Calculations on Ga5N4P (space group R3m) with r²SCAN+rVV10 yield a calculated E_g of 0.00 eV.

Calculations on ordered Mg0.5Cd0.25Zn0.25S (space group P3m1) with SCAN+rVV10 yield an E_form of -1.27 eV/atom.

With SCAN0, we obtain for Zr3PtS6Se2 (space group P3m1) a calculated lowest direct band-gap energy E_dir of 2.651 eV.

With hybrid DFT (HSE06), we obtain for ordered Sc0.25In0.25Al0.5N (space group C2/m) a calculated lowest direct band-gap energy E_dir of 3.288 eV.

With DFT-PBEsol, we obtain for Hf3NbAl12 (space group Im-3m) an E_form of -0.35 eV/atom.

Calculations on Pd2CuSn (space group Fm-3m) (P = 4 GPa) with DFT (LDA) yield a calculated E_g of 0.00 eV.

Calculations on ordered PbS0.25Se0.5Te0.25 (space group Imma) (ordered Imma structure with 62% unlike-atom pairs) with PET-OMAD-S (machine-learned potential) yield a v_t (polycrystal) of 1.655 km s⁻¹ and a θ_D^el of 178.7 K.

Calculations on AlGaO3 (space group R3c) with DFT (r2SCAN) yield a cell length a of 4.879 angstrom, a c-axis length of 13.19 angstrom, a density of 5.301 g/cm3 and a mean NN distance of 1.880 angstrom.

With hybrid DFT (HSE06), we obtain for hexagonal nickel nitride a DOS within ~0.2 eV of E_F of 0.327 states/eV per atom.

With DFT-PBEsol, we obtain for Nb2Os3Sn2 (space group R3m) (-1% uniaxial strain along [0001]) a median ħω of optical transitions of 2.568 eV, an energy relative to the unstrained structure of 1.491 meV atom⁻¹ and a uniaxial stress (tension positive) of -2.702 GPa.

With PET-OMAD-S (machine-learned potential), we obtain for ordered In0.625Al0.375P0.5Sb0.5 (space group R3m) a B_0 of 54 GPa.

With DFT (LDA), we obtain for Mg2AgAlS4 (space group Aem2) a CBM effective mass of 0.22 m0.

Calculations on In3AlN2As2 (space group Cm) with SevenNet-l3i5 (machine-learned potential) yield an E_form of -0.13 eV/atom.

With HSE03, we obtain for Ca6In2O (space group Fm-3m) (biaxially strained by +1% in the (110) plane) a mean atomic volume of 28.3 Å^3/atom.

Calculations on Ti6W5Al (space group Immm) (uniaxial strain ∥ [100]: -3%) with DFT (r2SCAN) yield a mean atomic volume of 15.9 Å^3/atom.

Calculations on LaZnPb (space group P63mc) with DFT-PBEsol yield an E_form of -0.45 eV/atom.

Calculations on Ba2MnO3 (space group P-3m1) (at 16 GPa) with hybrid DFT (HSE06) yield a mean atomic volume of 15.0 Å^3/atom. When Ba2MnO3 (Cc) at ambient pressure is measured, the volume is 17.88 Å³/atom (diffraction).

With hybrid DFT (HSE06), we obtain for ScAgCr2O8 (space group I-4m2) a cell length a of 7.041 angstrom, a c-axis length of 6.060 angstrom, a density of 4.254 g/cm3, a mean NN distance of 1.744 angstrom, a minimum first-shell distance around Cr of 1.635 angstrom and a distance from Cr to its farthest first-shell neighbor of 1.638 angstrom.

With PET-OMat-S (machine-learned potential), we obtain for MoGa2SbO8 (space group Cmmm) (remark: not the ground state; without LO-TO splitting) a maximum zone-center phonon frequency (no LO-TO splitting) of 745 cm⁻¹.

Calculations on NaLiGeTeO6 (space group R3) (biaxially strained by -2% in the (0001) plane) with DFT-PBEsol yield a mean atomic volume of 11.4 Å^3/atom.

With MS1, we obtain for CsScMnBr6 (space group P312) a magnetic moment per atom of 0.56 μ_B/atom.

With AM05, we obtain for ordered In0.75Ga0.25As0.25Sb0.75 (space group R3m) (remark: doubtful: it includes the strain energy of another functional's geometry) an E_form of -0.13 eV/atom.

Calculations on strontium zirconate (space group Pnma) (uniaxial strain ∥ [100]: +2.4%) with DFT-PBEsol yield an energy relative to the unstrained structure of 5.060 meV atom⁻¹ and a uniaxial stress (tension positive) of 4.964 GPa.

With vdW-DF3-opt1, we obtain for Y5AsSe4 (space group Immm) a DOS within ~0.2 eV of E_F of 0.460 states/eV per atom.

Calculations on BaZn2Si (space group P63/mmc) with DFT (r2SCAN) yield a DOS within ~0.2 eV of E_F of 0.511 states/eV per atom, a G_VRH of 20.90 GPa, a VRH-averaged elastic modulus E of 54.77 GPa, an energy per atom referenced to the R3m structure of 24.46 meV atom⁻¹, a VRH Poisson's ratio of 0.310 and an aggregate compressional wave velocity V_P of 3.815 km s⁻¹.

Calculations on CrRh2Te4 (space group C2/m) with WC (remark: doubtful: it includes the strain energy of another functional's geometry) yield an E_form of -0.31 eV/atom.

Calculations on SnO2 (space group Pbca) with DFT-PBEsol yield a CBM effective mass of 0.18 m0. Experimentally, SnO2 (P42/mnm) has an electron mass of 0.3 m_e (density-of-states).

Calculations on TaW5Mo (space group Fmm2) (biaxially strained by -1.5% in the (001) plane) with DFT (r2SCAN) yield a DOS within ~0.2 eV of E_F of 0.395 states/eV per atom and a ⟨σ_∥⟩ (tension positive) of -8.172 GPa.

Calculations on Pb2Sn3HgTe6 (space group C2/m) (-2.4% uniaxial strain along [010]) with DFT (r2SCAN) yield a distance from Hg to its farthest first-shell neighbor of 3.309 angstrom and an average transverse strain of 0.860 %.

Calculations on C8H6O2 (space group P21/c) with r²SCAN+D3(BJ) yield a VRH Poisson's ratio of 0.262.

With hybrid DFT (HSE06), we obtain for plutonium trichloride (space group P63/mmc) a highest spin moment of any atom of 4.773 μB.

With DFT (LDA), we obtain for ordered Cd0.6Zn0.4S0.2Te0.8 (space group Cm) (P = 2 GPa) a harmonic average of the effective mass of holes over crystal directions of 0.155 m0.